How well do first-principles methods describe CsCl-type CoAl?

Young's modulus. Calculations give 296.3 GPa with PBEsol, 314.1 GPa with LDA, 273.5 GPa with PBE, 283 GPa with PET-OMAD-S (machine-learned potential), 312 GPa with HSEsol, 281.3 GPa with rev-vdW-DF2, 327 GPa with r2SCAN, 287 GPa with PBE0, 251 GPa with vdW-DF2, 277 GPa with HSE06, 331.9 GPa with PET-MAD-S 1.6 (machine-learned potential), 334 GPa with r²SCAN+rVV10, 344 GPa with revPBE+D3 and 150.5 GPa with CHGNet 0.3.0 (machine-learned potential). Measurements give 294 GPa (B2) and 300 GPa (B2, 250 K).

Density. Calculations give 6.54 g/cm³ with LDA, 6.153 g/cm³ with PBE, 6.344 g/cm³ with PBEsol, 6.31 g/cm³ with r²SCAN+rVV10, 6.27 g/cm³ with r2SCAN and 6.2 g/cm³ with optB88-vdW. Measurements give 6.07 g/cm³ (pycnometric) and 6.14 g/cm³ (B2, from lattice parameters).

Melting point. Calculations give 2380 K with r2SCAN and 2207 K with PBEsol. Measurements give 1648 °C, or 1921 K and 1946 K (differential thermal analysis).